Computed values

## K2CaH2Br2 (P4/mmm)
SevenNet-0+D3(BJ) (machine-learned potential) results
elastic constant C11: 41.21 GPa
elastic constant C12: 17.68 GPa
elastic constant C13: -0.12 GPa
elastic constant C33: 23.63 GPa
elastic constant C44: -2.49 GPa

## cubic lead hafnate
SevenNet-0 (machine-learned potential) results
formation energy: -2.6 eV atom⁻¹

## monoclinic SnGeO4 (P2_1/c, #14), biaxial ε∥ = +0.5%, (001) plane
rigid-ion Morse (force field) results
V/N: 11 A^3/atom

## orthorhombic Ti2TaNbSi2Ge2 (Pmm2, #25)
r2SCAN+rVV10 results
DOS at the Fermi level: 0.444 states/eV per atom

## C36 NbCo2
AM05 results
calculated band gap: 0.0 eV
experiment: NbCo2 (MgCu2 type, Fd-3m): band gap = 0 eV (a metal, no gap)

## alpha-lithium aluminate (R-3m, #166), ε_[0001] = +1%, uniaxial
DFT (PBEsol) results
V/N: 8 A^3/atom
experiment: unstrained LiAlO2 (P41212): volume = 10.52 Å³/atom (diffraction)

## trigonal Hf2ZrCN2 (P-3m1, #164)
DFT (PBEsol) results
formation energy: -1.7 eV atom⁻¹

## rutile vanadium dioxide (P4_2/mnm, #136)
DFT-LDA results
density of electronic states g(E) within roughly 0.2 eV on either side of the Fermi level: 0.672 states/eV per atom
degree of spin polarisation around EF: 43.43 %
largest atomic spin magnetic moment: 0.836 Bohr magnetons

## orthorhombic Ag3Sn, biaxial ε∥ = +1.6%, (001) plane
DFT (PBEsol) results
remark: doubtful: the k-mesh, or the interpolation on it, may be too coarse
density of electronic states g(E) within roughly 0.2 eV on either side of the Fermi level: 0.248 states/eV per atom

## HfNb2N3 (P2/m), at 5 GPa
DFT (PBEsol) results
density of electronic states g(E) within roughly 0.4 eV on either side of the Fermi level: 0.398 states/eV per atom

## tetragonal titanium dioxide (P4_2/nmc, #137)
DFT (PBE) results
calculated min. direct gap: 2.545 eV
experiment: TiO2 (anatase, I41/amd): smallest direct gap = 3.98 eV (experiment quoted from earlier work)

## trigonal Cd5ZnTe6 (P3m1, #156), biaxial ε∥ = +0.75%, (11-20) plane
DFT-LDA results
εzz (z normal to the (11-20) plane): -0.743 %

## rhombohedral Sc4InN5 (R-3m, #166), biaxial ε∥ = +2%, (0001) plane
DFT-LDA results
lattice constant a: 3.236 angstrom
unit cell dimension c: 38.11 angstrom
volumetric mass density: 5.256 g/cm³
mean nearest-neighbor separation: 2.248 angstrom
shortest N–X distance (X in the first shell): 2.227 angstrom
longest N bond length in the first coordination shell: 2.304 angstrom

## orthorhombic magnesium metasilicate (Imm2, #44), initial space group Imm2
DFT (PBEsol) results
remark: without LO-TO splitting
highest phonon wavenumber at q = 0 (without LO–TO splitting): 878 cm-1
experiment: MgSiO3 (R-3): highest zone-centre phonon = 802 cm⁻¹ (powder, 293 K, Raman spectroscopy)

## rhombohedral In2GaAlO6 (R3, #146)
DFT (PBEsol) results
lowest zone-center optical phonon frequency (negative if imaginary): 137.4 cm-1

## Cd2SbBr (P3m1)
DFT (PBEsol) results
volumetric mass density: 5.199 g/cm³
mean nearest-neighbor separation: 2.771 angstrom
lattice constant a: 4.704 angstrom
unit cell dimension c: 7.108 angstrom
average distance from the Sb site to its 4 nearest neighbors: 2.726 angstrom